DFT results

Q: What does r2SCAN+rVV10 give for KSe3 (C2)?
A: The bulk modulus B0 is 14 GPa.

Task: estimate the DFT (r2SCAN) result for Nb2B (I4/m).
Answer: average volume per atom 13.7 Å3/atom

Q: What does DFT (r2SCAN) give for the (1 0 5) face of Fe2Co (I4/mmm)?
A: The work function is 4.40 eV.

Task: estimate the strained cells' levels (r2SCAN, without spin-orbit coupling) result for Tl3AlSi2Te6 (P-31c) (temperature: 600, bands: hse06, carriers: electrons, doping: 19).
Answer: deformation potential constant E1 for electrons 1.0 eV

Q: What does r2SCAN+U give for monazite-type cerium orthovanadate?
A: The calculated bandgap is 0.76 eV.
As measured, CeVO4 (I41/amd) has a band gap of 1.8 eV (powder, diffuse reflectance).

Q: What does Boltzmann equation in r2SCAN+U, with O's mass set to 8 give for double perovskite barium manganese tungstate (temperature: 300, mass of: O, mass: 8.0)?
A: The mean fractional linewidth ⟨Γ/ω⟩ at T = 300 K from the phonon BTE (r2SCAN+U, one element assigned a different mass) is 2.41 %, the coherence fraction κC/κL at 300 K (r2SCAN+U, BTE, one element's mass changed) is 7.00 %, the τ_4ph⁻¹/τ_tot⁻¹ of heat-carrying modes (300 K, BTE, r²SCAN+U, modified mass for one element) is 10.8 % and the Λ50 at 300 K (phonon BTE, r2SCAN+U, mass of one element changed) is 10.9 nm.

Task: estimate the DFT (r2SCAN) result for the (20-23) face of MoCrC2 (P-6m2) (spin-unpolarized).
Answer: E_surf 3.31 J/m2

Q: What does HSEsol give for Li4MgPtS4 (C2/m)?
A: The ion-clamped dielectric constant is 4.83, the lowest optical phonon frequency at Γ is 37 1/cm and the wavenumber of the highest vibrational mode at the Brillouin zone center with TO–LO splitting is 491 1/cm.